Calculations on CsPbCl3 in Amm2 with PBE0 yield a theoretical band gap of 3.7 eV.
Calculations on TaW₂MoSe₈ in Pmm2 ((010) in-plane biaxial strain of +1%) with rev-vdW-DF2 yield a theoretical band gap of 0.0 eV.
With r2SCAN, we obtain for HfWO5 in Pmn21 a theoretical band gap of 1.3 eV.
Calculations on Sn₃S₂Se in I4/mmm (fixed Pb₃S₂Se cell) with WC yield a theoretical band gap of 0.0 eV.
Calculations on HfV₃O₈ in Immm with PBE yield a theoretical band gap of 0.0 eV.
Calculations on Hf₃ZrN₂ in Amm2 (uniaxially strained by -2.4% along [001]) with PBEsol yield a theoretical band gap of 0.0 eV.
With HSE06@PBE, we obtain for Na₆AsPS₄Se₄ in P1 ((001) in-plane biaxial strain of -0.5%) a theoretical band gap of 1.9 eV.
Calculations on LaCo₂As₂ in I4/mmm with PBE yield a theoretical band gap of 0.0 eV.
Calculations on ZrMoSiGe in Pmmm (under an applied pressure of 6 GPa) with PBEsol yield a theoretical band gap of 0.0 eV.
Calculations on RuCoNi₂Si₈ in P2/m ((001) in-plane biaxial strain of -2%) with PBE yield a theoretical band gap of 0.0 eV.
With rSCAN, we obtain for NbMoCN in C2 a theoretical band gap of 0.0 eV.
With r2SCAN, we obtain for ZrAg₅Sn₂ in Pmm2 ((100) in-plane biaxial strain of +1%) a theoretical band gap of 0.0 eV.
Calculations on NaNbO₃ in R3m (applied [1-100]–[11-20] shear of +4.5%) with PBEsol yield a theoretical band gap of 1.9 eV. Experiment gives unstrained NaNbO3 (Pbcm) a band gap of 3.26 eV.
Calculations on In₆As₅Sb in P3m1 (biaxially strained by -4.5% in the (11-20) plane, cell otherwise fixed) with RPBE yield a theoretical band gap of 0.0 eV.
With PBEsol, we obtain for LiMgPt₄ in P-6 ((0001) in-plane biaxial strain of +3.6%) a theoretical band gap of 0.0 eV.
With rSCAN, we obtain for Sr₂HfSnSe₆ in P4/mmm (under an applied pressure of 2.5 GPa) a theoretical band gap of 0.0 eV.
Calculations on GeSi₅N₈ in I-4 ((001) in-plane biaxial strain of -0.8%) with HSE06@PBE yield a theoretical band gap of 5.2 eV.
With PBEsol, we obtain for cubic In₂Ge₂O₇ (biaxially strained by +3.6% in the (001) plane, cell otherwise fixed) a theoretical band gap of 0.6 eV. Experimentally, unstrained In2Ge2O7 (C2/m) has a band gap of 4.43 eV.
Calculations on La₂MnAlO₆ in P4/mmm (under an applied pressure of 12 GPa) with vdW-DF-cx yield a theoretical band gap of 0.0 eV.
With WC, we obtain for Hg₄Se₃Te in P3m1 (fixed Cd₄Se₃Te cell) a theoretical band gap of 0.0 eV.
With HSE06, we obtain for w-BN in P63mc (-1.2% biaxial strain in the (0001) plane) a theoretical band gap of 6.6 eV. When unstrained BN (hexagonal, P63/mmc) is measured, the band gap is 5.96 eV.
With r2SCAN, we obtain for η-AuSn₄ in Ccce (fixed PtSn₄ cell) a theoretical band gap of 0.0 eV.
With HSE06, we obtain for a 2D sheet of GeSe₂ (fixed HfSe₂ cell) a theoretical band gap of 0.7 eV.
With PBEsol, we obtain for gamma-WO₃ ((001) in-plane biaxial strain of -1%) a theoretical band gap of 1.4 eV. In experiments on unstrained WO3 (monoclinic, P21/c), the band gap is 2.8 eV.
Calculations on AlBN₂ in P-4m2 with GW (G0W0@PBE) yield a theoretical band gap of 4.5 eV.
Calculations on Sc₂InN₃ in Immm (under an applied pressure of 6 GPa) with r2SCAN+rVV10 yield a theoretical band gap of 1.5 eV.
With PBEsol, we obtain for Ni2ZnSi in Fm-3m (on the lattice of Ni2ZnGe) a theoretical band gap of 0.0 eV.
With HSE06, we obtain for Ba₂OSe in P3m1 a theoretical band gap of 2.9 eV.
Calculations on a sheet of SnSe2 with HSEsol yield a theoretical band gap of 1.4 eV.
Calculations on BaSrTi₂O₆ in P4/mmm with r2SCANh (remark: doubtful: the cells may differ in a second way, such as a distortion that only some of them made, so their differences needn't come from the stated change) yield a theoretical band gap of 3.0 eV. In experiments on BaSrTi2O6 (alloy, Pm-3m), the band gap is 3.46 eV (film, optical absorption edge).
Calculations on ScBi₂TiO₆ in R3 (biaxially strained by -4.5% in the (0001) plane, cell otherwise fixed) with PBE yield a theoretical band gap of 0.0 eV.
With PBE+D3(BJ), we obtain for Hf₂TiS₃Se₃ in P3m1 ((0001) in-plane biaxial strain of -1.2%) a theoretical band gap of 0.0 eV.